DFT results

Q: What does optB88-vdW give for intermetallic CeIrAl<sub>4</sub>Ga<sub>2</sub> in P4/mmm, #123 (+4.5% [110]/[001] shear strain)?
A: The DOS within ~0.2 eV of E<sub>F</sub> is 1.008 states/eV per atom.

Task: estimate the r2SCAN+D3(BJ) result for C<sub>4</sub>H<sub>9</sub>Cl<sub>2</sub>F<sub>3</sub>O<sub>3</sub>PSeSb in P2<sub>1</sub>/c, #14.
Answer: formation energy -0.7 eV atom⁻¹

Q: What does DFT (PBEsol) give for BaCuPO<sub>4</sub> in I-4, #82 (remark: without LO-TO splitting)?
A: The ω<sub>max</sub>(Γ) is 996 cm-1.

Task: estimate the DFT (PBEsol) result for cesium hexabromotungstate(IV) in Fm-3m, cubic.
Answer: Poisson's ratio (Voigt–Reuss–Hill average) 0.273, longitudinal sound velocity v<sub>l</sub> (polycrystalline) 2.016 km s⁻¹, polycrystalline transverse sound velocity 1.127 km s⁻¹ and Debye temperature derived from elastic moduli 116.8 K

Q: What does r2SCAN meta-GGA give for Pb3SnSeSTe2 in Pm, monoclinic (Pm ordered phase, 20% dissimilar pairs)?
A: The average volume per atom is 31 Å³/atom.

Task: estimate the r2SCAN meta-GGA result for cobalt germanide (CoGe<sub>2</sub>) in C2/m, #12 (+3% (001) biaxial strain).
Answer: DOS within ~0.2 eV of E<sub>F</sub> 0.522 states/eV per atom, energy relative to the unstrained structure 17.57 meV per atom and average in-plane stress (σ<sub>xx</sub> + σ<sub>yy</sub>)/2 (tensile > 0) 6.261 GPa

Q: What does HSE06 hybrid DFT give for intermetallic Ni<sub>2</sub>CuSn in P4/mmm, #123?
A: The DOS within ~0.2 eV of E<sub>F</sub> is 0.309 states/eV per atom and the Fermi-surface average of v<sub>F</sub> is 8.395 10⁵ m/s.

Q: What does DFT (PBEsol) give for wolframite-type InVO4 in P2/c (+1% biaxial strain in the (100) plane)?
A: The average volume per atom is 11 Å³/atom.
Experiment gives unstrained InVO4 (Cmcm) a volume of 13.53 Å³/atom (diffraction).

Q: What does AM05 give for chalcopyrite AgGaS2 in I-42d (+3% uniaxial strain along [100])?
A: The theoretical E<sub>g</sub> is 1.0 eV.
Experimentally, unstrained AgGaS2 (I-42d) has a band gap of 2.75 eV (298 K).

Q: What does r2SCAN meta-GGA give for intermetallic LaY<sub>3</sub>Ag<sub>2</sub> in P4/mmm, #123 (+1.2% axial strain in the [110] direction)?
A: The DOS within ~0.2 eV of E<sub>F</sub> is 1.046 states/eV per atom, the energy relative to the unstrained structure is 0.714 meV per atom and the applied uniaxial stress (σ > 0 for tension) is 0.683 GPa.

Task: estimate the revTPSS result for Sr2PbO4 in I4/mmm.
Answer: formation energy -2.0 eV atom⁻¹
Measurements on Sr2PbO4 (Pbam) find a formation enthalpy of -1565 kJ/mol (powder, 298.15 K, isoperibol solution calorimetry in 6M HCl).

Task: estimate the GW (G₀W₀@r2SCAN) result for a 2D sheet of ordered PbSe<sub>0.5</sub>Te<sub>0.5</sub> (keeping the Sn<sub>2</sub>SeTe lattice).
Answer: spectral absorptance of the suspended film at a wavelength of 589 nm 5.824 % and spectral absorptance of the suspended film at a wavelength of 193 nm 8.317 %